Simulation summary

Compound  Symmetry  Case  Theory  Calculated smallest direct gap [eV]  measured
Al4 As5 Ga1  Cm, #8  (010) face, film thickness 8.0 Å  r2SCAN  1.725  -
Hg1 S1 Te1 Zn1  P3m1, #156  (112̄0) face, film thickness 6.5 Å  HSE06+D3(BJ)  2.291  -
WMoSe3Te  Pmn21  -  PBE+D3(BJ)  0.899  -
HfGeO4  Cmmm  (100) surface, 13.2 Å film  HSE06@PBE  2.703  -
ZrSiN2F2  Fdd2  -  PBEsol  3.046  -
Cd2 Mg1 O6 Zn3  P31m, #157  -  r2SCAN  1.135  -
InAlN2  I-42d  (110) surface, 8.3 Å film  PBE0@PBE  2.817  Al0.5In0.5N (alloy, wurtzite, P63mc): optical gap = 2.56 eV (film, sputtered on sapphire, degenerate n-type 10^20-10^21 cm-3, Burstein-Moss shifted)
quartz (SiO₂)  P3₂21, #154  (0001) face, film thickness 12.7 Å  LDA  3.752  bulk SiO2 (P42/mnm): optical gap = 8.75 eV (single crystal, 290 K, optical absorption threshold)